HSE06+D3 gives Sn2PtSe5S [Cm] a mean distance from S to its 3 nearest neighbours of 2.467 Å and a mean distance from Se to its 3 nearest neighbours of 2.634 Å.
r²SCAN+rVV10 gives a substitutional vanadium impurity at the Sb site in rhombohedral SnSb$_2$Te$_4$ [R$\bar{3}$m] (1 out of 8) (remark: doubtful) a net spin moment of the cell of 2 μB.
sX-LDA gives a (100) thin film of SrS$_3$ (thickness t ≈ 13 Å) an ionization potential of 5.90 eV.
DFT-HSE06 gives a neutral Sn vacancy (next to 2 Si and 2 Sn) in orthorhombic ordered Si$_{0.5}$Ge$_{0.125}$Sn$_{0.375}$ [Cmm2] (32-site supercell, all Δμ = 0 relative to the elemental phases) (remark: doubtful: it includes the strain energy of another functional's geometry) a formation energy of 2.48 eV.
DFT-r2SCAN predicts that the (100) surface of CuZn2Al [I4/mmm] (5.6 Å film) has a work function of 4.51 eV.
BEEF-vdW gives monoclinic ordered Ba$_{0.5}$Sr$_{0.5}$Co$_2$O$_3$ [C2/m] a net magnetic moment of 0.52 μB per atom.
TASK predicts that a neutral Mo vacancy in trigonal MoTa$_2$ [P$\bar{3}$m1] (36-atom supercell) has a density of states within about 0.4 eV of the Fermi level of 0.953 states/eV per atom.
DFT-r2SCAN gives a neutral Al vacancy (7-fold site) in orthorhombic Al$_3$Cu$_2$Sr [Cmcm] (24-site supercell, all Δμ = 0 relative to the elemental phases) a formation energy of 1.87 eV.
DFT-HSE06 predicts that YScAl2N4 [R3m] has a calculated widest gap near the Fermi level of 1.293 eV and a calculated gap between filled and empty levels of 1.293 eV.
GAM gives a (100) thin film of InZnAu$_4$Sr (≈7 Å thick, Au → Ag substitution at the outermost Au sites) a density of states within about 0.2 eV of the Fermi level of 0.387 states/eV per atom.
GW (G₀W₀@r²SCAN) gives a substitutional S impurity at the O site (6-fold site) in cubic ZrSr$_6$O$_8$ [Fm$\bar{3}$m] (with 12.5% sulfur) a calculated widest gap near the Fermi level of 4.809 eV and a calculated gap between filled and empty levels of 4.809 eV.
DFT-PBEsol gives a substitutional Mg impurity at the Ca site in rhombohedral PtRh$_3$Ca$_2$ [R$\bar{3}$m] (1 out of 8) a density of states within about 0.4 eV of the Fermi level of 0.831 states/eV per atom.
PET-OMat-S (machine-learned potential) predicts that the neutral Ag self-interstitial in γ-In$_4$Ag$_9$ (52-atom simulation cell, Ag-rich chemical potentials) has a formation energy of 0.70 eV.
DFT-HSE06 gives P substituting for Se (site 1 of 8) in a sheet of HfTa2TiSe8 (1 in 32) (remark: doubtful: it includes the strain energy of another functional's geometry) a substitution energy of 0.54 eV.
HSE12s+SOC gives orthorhombic HfSr$_2$S$_4$(100) [Pbam] (10.9 Å thick) a calculated smallest direct gap of 2.326 eV.
PET-MAD-S 1.6 (machine-learned potential) gives In4GaAs5 [I-4] (remark: without LO-TO splitting) a highest zone-center phonon frequency of 233 cm⁻¹. When In0.8Ga0.2As (alloy, F-43m) is measured, the highest zone-centre phonon is 250 cm⁻¹ (far-infrared reflectivity).
DFT-HSE06 predicts that Cd substituting for Al in monoclinic AlNbO4 [C2/m] (1 in 6) has a calculated widest gap near the Fermi level of 3.168 eV, a calculated gap between filled and empty levels of 1.743 eV, a net spin moment of the cell of 1 μB and a largest spin moment on one atom of 0.672 μB.
DFT-HSE06 predicts that the (001) surface of Cs2IrOCl5 [Cmcm] (4.3 Å film) has a mean distance to the nearest neighbour of 2.473 Å, a distance between the film's outermost nuclei of 3.327 Å and a shortest distance between two atoms of 1.762 Å.
SevenNet-0 (machine-learned potential) gives monoclinic In$_2$SrI$_4$(110) [C2/m] (13.3 Å thick) a surface energy of 0.11 J/m².
DFT-HSE06 predicts that orthorhombic Al$_2$FeMn(110) [Cmcm] (4.1 Å thick) has a density of states within about 0.2 eV of the Fermi level of 0.268 states/eV per atom, a spin polarisation near the Fermi level of -7.40 % and a largest spin moment on one atom of 3.842 μB.
DFT-HSE06 gives a neutral Ta vacancy (site 3 of 3) in orthorhombic W$_2$Ta$_3$N$_5$ [Amm2] (50-site supercell, all Δμ = 0 relative to the elemental phases) (remark: doubtful: it includes the strain energy of another functional's geometry) a formation energy of 0.74 eV.
DFT-PBEsol predicts that a neutral O interstitial in CaAlSiN3 [P21] (36-atom cell) has a calculated widest gap near the Fermi level of 3.569 eV and a calculated gap between filled and empty levels of 3.569 eV. Experiment gives undoped CaAlSiN3 (orthorhombic, Cmc21) a band gap of 4.91 eV.
DFT-PBEsol gives a substitutional Re impurity at the Mn site in Heusler Fe$_2$MnSi (1 out of 8) a density of states within about 0.4 eV of the Fermi level of 0.852 states/eV per atom, a spin polarisation near the Fermi level of 76.38 %, a net spin moment of the cell of 23.76 μB and a largest spin moment on one atom of 2.465 μB.
DFT-PBEsol predicts that monoclinic ordered Hf$_{0.4}$Zr$_{0.6}$C(100) [C2/m] (4.7 Å thick) has a work function of 3.68 eV.
DFT-HSE06 gives hexagonal SnGa$_2$Au$_2$ [P6$_3$/mmc] (remark: doubtful: it includes the strain energy of another functional's geometry) a formation energy of -0.20 eV per atom.
DFT-HSE06 gives a neutral S vacancy (site 4 of 7) in monoclinic ordered Cd$_{0.125}$Zn$_{0.875}$S$_{0.875}$Se$_{0.125}$ [Pm] (32-atom supercell) a calculated widest gap near the Fermi level of 2.278 eV and a calculated gap between filled and empty levels of 2.278 eV.
HSE12s gives the (110) surface of Ag2CuIn4 [C2/m] (12.2 Å film) a work function of 4.04 eV.
GW (G₀W₀@HSE06) gives rhombohedral NaICl$_2$ [R$\bar{3}$m] a calculated widest gap near the Fermi level of 4.543 eV and a calculated gap between filled and empty levels of 4.543 eV.
DFT-PBEsol gives trigonal ThCs$_2$I$_6$(0001) [P$\bar{3}$m1] (6.8 Å thick) an ionization potential of 5.95 eV.
DFT-r2SCAN predicts that a neutral In-on-Au antisite defect (10-fold site) in monoclinic In$_2$Au$_4$Sb [P2$_1$/m] (28-atom supercell) has a density of states within about 0.4 eV of the Fermi level of 0.387 states/eV per atom.
MACE-MPA-0 (machine-learned potential) gives orthorhombic VCa$_3$N$_3$(001) [Cmcm] (12.5 Å thick) a surface energy of 0.67 J/m².
DFT-r2SCAN predicts that a neutral As vacancy (8-fold site) in monoclinic ordered Rb$_{0.5}$K$_{1.5}$CuAs [Pm] (32-atom supercell) (remark: doubtful: a label or description may not fit the structure that was computed) has a mean outward shift of the defect site's first shell of neighbours of -0.087 Å and a largest shift of a host atom of 0.476 Å.